| compound | symmetry | system | functional | remark | result | experiment |
|---|---|---|---|---|---|---|
| nickel cobalt silicide (NiCoSi2) | P21 | - | DFT (PBEsol) | - | volume per atom 10.8 Å³ per atom | - |
| Al5AsSb4 | I-4 | at 1 GPa | r2SCAN meta-GGA | without LO-TO splitting | highest optical phonon frequency at Γ 337 cm-1 | - |
| ordered GaTeBr0.5I0.5 | Cm | constrained to the Al2Te2BrI lattice | HSE06+D3 | - | mean nearest-neighbour (NN) spacing 2.491 Å; d_avg (Ga site to first-shell neighbours) 2.562 Å | - |
| Sr2CaPbS4 | P2/m | - | GLLB-SC | - | average electron effective mass 0.43 m₀ | - |
| Ba2InPO6 | Fm-3m | constrained to the Ba2InSbO6 lattice | DFT (PBEsol) | - | softest optical mode frequency at q = 0 (negative if unstable) -209.1 cm-1 | - |
| strontium copper sulfide (Sr2CuS3) | Immm | - | DFT (PBEsol) | - | softest optical mode frequency at q = 0 (negative if unstable) 76.54 cm-1 | - |
| Sn2C | Fm-3m | - | PET-OMat-S (machine-learned potential) | - | formation energy per atom 1.30 eV per atom | - |
| ordered Ge0.7Sn0.3 | Imm2 | - | r2SCAN meta-GGA | - | formation energy per atom 0.05 eV per atom | - |
| B2 ZnY | Pm-3m | - | PET-OMAD-S (machine-learned potential) | - | longitudinal sound velocity vl (polycrystalline) 4.122 km s⁻¹; shear sound speed (polycrystalline) 2.272 km s⁻¹; Debye temperature ΘD from the average sound velocity 269.8 K | Debye temperature 307 K (from the elastic constants, on a single crystal) |
| NbCoSi | P4/nmm | - | DFT (PBEsol) | - | volume per atom 13.2 Å³ per atom | - |
| Pt-Zn compound PtZn3 | P-6m2 | - | optB88-vdW | - | volume per atom 15.2 Å³ per atom | - |
| K3H2F | Immm | at 1.5 GPa | r2SCAN meta-GGA | - | softest optical mode frequency at q = 0 (negative if unstable) 104.6 cm-1 | - |
| RbCa2O6At | R-3 | - | HSE06 hybrid DFT | - | theoretical lowest direct band-gap energy E_dir 3.277 eV | - |
| CsMg4SbBi2 | P4/mmm | - | r2SCAN meta-GGA | doubtful | static dielectric constant 14.0 | - |
| tungsten molybdenum boride (W2MoB2) | P4/mbm | - | SevenNet-0 (machine-learned potential) | without LO-TO splitting | highest optical phonon frequency at Γ 584 cm-1 | - |
| Mn-Co-Sn compound Mn3CoSn8 | P422 | - | HSE06 hybrid DFT | - | formation energy per atom 0.04 eV per atom | - |
| ordered Ta0.5Nb0.5AsP | P-1 | - | optB88-vdW | doubtful: it includes the strain energy of another functional's geometry | excess enthalpy over a mechanical mixture of C2/m NbAsP and C2/m TaAsP -0.804 meV atom⁻¹ | - |
| CaNiZn | Imma | - | PET-OMat-S (machine-learned potential) | - | volume per atom 17.6 Å³ per atom | - |
| Sn4SiGe3 | Cm | +1% uniaxial strain along [001], other dimensions held | SevenNet-0+D3(BJ) (machine-learned potential) | - | softest optical mode frequency at q = 0 (negative if unstable) 39.98 cm-1 | - |
| yttrium niobium vanadium oxide (Y2NbVO8) | I-4 | - | MVS | - | theoretical energy gap 3.28 eV | - |
| yttrium zinc antimonide (YZn5Sb) | P4/mmm | - | HSE06 hybrid DFT | without LO-TO splitting | highest optical phonon frequency at Γ 188 cm-1 | - |
| sodium yttrium indium oxide (Na2YInO4) | P2/m | - | HSE06 hybrid DFT | doubtful | directionally averaged hole effective mass (harmonic mean) 1.255 m₀ | - |
| silver gallium germanide (AgGa2Ge) | P4/mmm | - | DFT (PBEsol) | - | crystallographic density Dx 7.532 g/cm^3; mean nearest-neighbour (NN) spacing 2.879 Å; a-axis length 4.279 Å; lattice constant c 3.852 Å; avg. NN distance at the Ag site (12 neighbors) 2.928 Å | - |
| MgLaAg2Al | I-4m2 | on the lattice of MgLaCu2Al | HSEsol | - | electronic density of states near the Fermi level (within about 0.2 eV) 0.604 states/eV per atom | - |
| Cd2PtAg | Pmmm | - | r2SCAN meta-GGA | - | volume per atom 17.8 Å³ per atom | - |
| Al2NP | R3m | - | r2SCAN+D3(BJ) | - | volume per atom 14.8 Å³ per atom | - |
| YZnP | P-6m2 | - | optPBE-vdW | without LO-TO splitting | highest optical phonon frequency at Γ 309 cm-1 | - |
| AlB2-type CaSi2 | - | at 5 GPa | BLYP | - | softest optical mode frequency at q = 0 (negative if unstable) -37.11 cm-1 | - |
| Ca-Cu-Au-Ga compound Ca2CuAuGa | Cm | - | r2SCAN meta-GGA | - | volume per atom 21.7 Å³ per atom | - |
| yttrium niobium nitride (YNbN2) | P63/mmc | biaxially strained by +3% in the (0001) plane | mBEEF | - | volume per atom 12.6 Å³ per atom | - |
| GeC | P42/mnm | - | PBEsol on HSE06 bands + SOC | doubtful | μn (∥ c, T = 300 K) 796.9 cm²/(V s); orientation-averaged mobility of holes at 300 K 216.9 cm²/(V s); 300 K ab-plane hole mobility μh 252.7 cm²/(V s); hole mobility μh along [001] at 300 K 145.4 cm²/(V s) | - |
| SnTe2 | R-3m | - | HSE06+D3(BJ) | - | electronic density of states near the Fermi level (within about 0.2 eV) 0.285 states/eV per atom | - |